LDA gives FeMgO2 in Pmmm ((001) plane strained biaxially by +0.5%) a maximum spin magnetic moment on a single atom of 3.263 μB, an E_strain of 0.374 meV atom⁻¹ and a direction-averaged in-plane stress σ_ip (positive for tension) of 1.726 GPa.
LDA predicts that B2NP in Cm has a V/N of 9.4 Å³/atom.
LDA gives As2GaIn2N in Imm2 an electronic density of states near the Fermi level (within about 0.2 eV) of 0.111 states/eV per atom.
PET-OMat-S (machine-learned potential) predicts that Ga5In5La2Pt in I-4m2 (remark: without LO-TO splitting) has a top zone-centre optical mode of 223 cm⁻¹.
GW (G0W0@PBE) predicts that InGa2AlO6 in R3 has a computed electronic band gap of 4.03 eV.
r2SCAN predicts that Mg2O6SiSn in R3 has an electron band mass of 0.40 m_e.
PBEsol predicts that Fe3C in Pnma (+1.5% biaxial strain in the (100) plane, other dimensions held) (remark: doubtful) has an electronic density of states near the Fermi level (within about 0.4 eV) of 0.851 states/eV per atom, an E_strain of 6.280 meV atom⁻¹ and a direction-averaged in-plane stress σ_ip (positive for tension) of 7.624 GPa.
LDA gives Br3GeMg2P in P4/mmm a ΔH_f of -1.00 eV per atom.
PBEsol gives F4FeMg in Cmmm (uniaxial strain ε = -1.5% along [001]) (remark: without LO-TO splitting) a top zone-centre optical mode of 512 cm⁻¹.
optB88-vdW predicts that AlAsPSc in Pmn21 (remark: doubtful: it includes the strain energy of another functional's geometry) has a ΔH_f of -0.82 eV per atom.
When BeSe (F-43m) is measured, the highest zone-centre phonon is 501 cm⁻¹ (film, Raman scattering). PBEsol gives wurtzite BeSe in P63mc ((0001) plane strained biaxially by +1.5%) (remark: without LO-TO splitting) a top zone-centre optical mode of 553 cm⁻¹.
r²SCAN+D3(BJ)-ATM predicts that SSeZn2 in P-4m2 has a computed direct gap E_g,dir of 2.212 eV.
PBEsol gives Co6Ge6Y in P6/mmm a ΔH_f of -0.33 eV per atom.
When BN (hexagonal (layered), P63/mmc) is measured, the smallest direct gap is 6.42 eV (film, 300 K, photocurrent excitation spectroscopy). optB88-vdW predicts that h-BN in P63/mmc (+2.4% biaxial strain in the (0001) plane) has a computed direct gap E_g,dir of 3.449 eV.
PET-MAD-S 1.6 (machine-learned potential) predicts that C2SiTa in P3m1 has a V/N of 12.2 Å³/atom.
PBE predicts that MgFePd in Imma has an electronic density of states near the Fermi level (within about 0.2 eV) of 0.622 states/eV per atom, a spin polarization around the Fermi energy of -39.89 % and a maximum spin magnetic moment on a single atom of 2.683 μB.
optB88-vdW predicts that SrMg2 in Fd-3m (remark: doubtful: it includes the strain energy of another functional's geometry) has a total energy with respect to the P63/mmc structure of 3.71 meV atom⁻¹.
PBE gives HfO2 in P42/nmc (remark: doubtful: it includes the strain energy of another functional's geometry) a total energy with respect to the P21/c structure of 54.62 meV atom⁻¹.
PBE gives a 2D form of SeTeV (in-plane ε_xx = ε_yy = +0.5%) a maximum spin magnetic moment on a single atom of 1.073 μB, an E_strain of 0.436 meV atom⁻¹ and an avg. in-plane σ_2D (tension > 0) of 0.456 N/m.
PBEsol gives C4GeSi3 in P3m1 ((0001) plane strained biaxially by +1.5%) a computed direct gap E_g,dir of 3.131 eV.
SevenNet-0 (machine-learned potential) predicts that N2NbTa in P-62m (+1.5% [1-100]/[0001] shear strain) has an E_strain of 1.127 meV atom⁻¹ and a τ of 2.184 GPa.
PET-OMat-S (machine-learned potential) gives Ca2Ag2CTe in P-6m2 (remark: without LO-TO splitting) a top zone-centre optical mode of 226 cm⁻¹.
LDA gives C2Sc3Tl2V3 in P-4m2 a magnetic moment of 0.28 μB per atom.
PBE gives YCr2Ge in Ama2 a magnetic moment of 0.00 μB per atom.
PET-OMAD-S (machine-learned potential) gives CSi9 in Imm2 (remark: without LO-TO splitting) a top zone-centre optical mode of 719 cm⁻¹.
PBE+D3(BJ) predicts that alpha-BrNTi in Pmmn (uniaxial strain ε = -4.5% along [001]) has a distance from N to its farthest first-shell neighbor of 2.006 Å and a ⟨ε_⊥⟩ of 0.343 %.
PBEsol+U predicts that Cd2Mn3O8 in C2/m ((010) plane strained biaxially by +3%) has a magnetic moment of 0.69 μB per atom.
PBEsol predicts that MgPbS2 in Pmmn (uniaxial strain ε = +2% along [100]) has a V/N of 21.9 Å³/atom.
LDA gives AlGaInN3 in P3m1 (remark: doubtful: it includes the strain energy of another functional's geometry) a ΔH_f of -0.96 eV per atom.
Experiment gives S (Fddd) a band gap of 2.65 eV (direct). HSE06 gives S in P3221 a computed electronic band gap of 2.96 eV.
PBE predicts that LaO3Sc in P3m1 has a ΔH_f of -3.31 eV per atom.
HSEsol gives CuF2 in Pbca (+1% uniaxial strain along [100], other dimensions held) a computed electronic band gap of 4.75 eV.